Q: What does DFT-PBEsol give for PbSi4C5 (space group Imm2, no. 44)?
A: The volume is 11.6 Å³ per atom.

Q: What does SevenNet-0 (machine-learned potential) give for ZrTaRh2 (space group P4/mmm, no. 123) (remark: doubtful: it relaxed to a cell whose proportions differ from the given one's by over 8%; without LO-TO splitting)?
A: The highest zone-center phonon is 150 cm⁻¹.

Q: What does DFT-r2SCAN give for Hf3InN4 (space group Pm-3m, no. 221)?
A: The density is 12.30 g/cm³, the mean distance to the nearest neighbour is 2.284 Å, the lattice constant a is 4.568 Å, the mean distance from Hf to its 6 nearest neighbours is 2.284 Å and the mean distance from In to its 6 nearest neighbours is 2.284 Å.

Q: What does PET-OMAD-S (machine-learned potential) give for delafossite CuGaO2 (space group R-3m)?
A: The elastic constant C44 is 24.29 GPa, the Poisson's ratio (Hill average) is 0.346, the longitudinal speed of sound in a polycrystal is 6.133 km/s, the transverse speed of sound in a polycrystal is 2.974 km/s and the elastic Debye temperature is 448.6 K.

Task: estimate the DFT-HSE06 result for TiTaWMo (space group Pmmm, no. 47).
Answer: calculated band gap 0.00 eV

Q: What does MS-B86bl give for Cd3Zn3S2Se4 (space group P3m1, no. 156)?
A: The volume is 25.1 Å³ per atom.

Task: estimate the MACE-MPA-0 (machine-learned potential) result for ScCd3AlO6 (space group R3m) (at 8 GPa).
Answer: volume 13.0 Å³ per atom

Task: estimate the DFT-r2SCAN result for MgScInAl (space group Pmmm).
Answer: phonon-limited resistivity at 300 K 8.2 μΩ cm

Q: What does DFT (LDA) give for TlPS2Se2 (space group P1, no. 1) (in the InPS2Se2 lattice)?
A: The calculated smallest direct gap is 0.716 eV.

Q: What does optPBE-vdW give for ZrGeO4 (space group I4_1/amd, no. 141) (remark: without LO-TO splitting)?
A: The highest zone-center phonon is 855 cm⁻¹.
In the lab, ZrGeO4 (I41/a) shows a highest zone-centre phonon of 802 cm⁻¹ (powder, Raman spectroscopy).

Task: estimate the DFT-r2SCAN result for Ca2Cu3Sn (space group R-3m, no. 166) (in the Ca2Pt3Sn lattice).
Answer: mean distance to the nearest neighbour 2.848 Å and mean distance from the Cu site to its 12 nearest neighbours 3.005 Å

Q: What does r2SCAN+D3(BJ) give for H4GeNCl3 (space group R3, no. 146)?
A: The volume is 17.8 Å³ per atom.

Q: What does DFT-HSE06 give for LiClF2 (space group C2/m, no. 12)?
A: The calculated smallest direct gap is 3.801 eV.

Task: estimate the r2SCAN+D3(BJ)-ATM result for SnSi5N8 (space group Pm).
Answer: calculated band gap 3.54 eV

Task: estimate the DFT-PBEsol result for TaMoRu3Co3 (space group P4mm, no. 99).
Answer: phonon-limited resistivity at 300 K 16.2 μΩ cm

Task: estimate the N12 result for CuSc2AsS2 (space group I-4m2) (remark: doubtful).
Answer: mean electronic relative permittivity 8.337 and long-wavelength refractive index (mean over directions) 2.887

Q: What does DFT-PBEsol give for Sr3Ti2ZrO9 (space group P-3m1)?
A: The calculated smallest direct gap is 2.434 eV.

Task: estimate the DFT-PBEsol result for AgCoP (space group P4/nmm).
Answer: lowest optical phonon at the zone centre (negative if imaginary) 78.21 cm⁻¹

Q: What does WC give for LiAgSr2As2 (space group P-4m2, no. 115) (remark: doubtful: it includes the strain energy of another functional's geometry)?
A: The energy of mixing from LiSrAs and AgSrAs in the P4/nmm structure is -22.17 meV/atom.

Task: estimate the PET-OMat-S (machine-learned potential) result for La4PAsSb2 (space group P2/m, no. 10).
Answer: shear modulus (Hill average) 31.65 GPa, Young's modulus (Hill average) 80.45 GPa, Poisson's ratio (Hill average) 0.271, longitudinal speed of sound in a polycrystal 4.123 km/s, transverse speed of sound in a polycrystal 2.311 km/s and elastic Debye temperature 242.0 K

Task: estimate the HSE06+D3 result for H4NBr phase III (+1.5% strain applied along the [100] axis).
Answer: volume 11.3 Å³ per atom
In experiments on unstrained H4NBr (P4/nmm), the volume is 11.70 Å³/atom (diffraction).

Task: estimate the DFT-PBEsol result for RbLiZnO2 (space group I-4m2).
Answer: volume 13.9 Å³ per atom

Q: What does r2SCAN+D3(BJ) give for GeSnS3Te (space group P3m1, no. 156) (ε_biax = -1% in the (0001) plane)?
A: The lowest optical phonon at the zone centre (negative if imaginary) is 25.49 cm⁻¹.

Task: estimate the N12-SX result for In3GaSe2S2 (space group R3m, no. 160) ((0001) plane strained biaxially by +2%, remaining dimensions unchanged).
Answer: calculated smallest direct gap 1.258 eV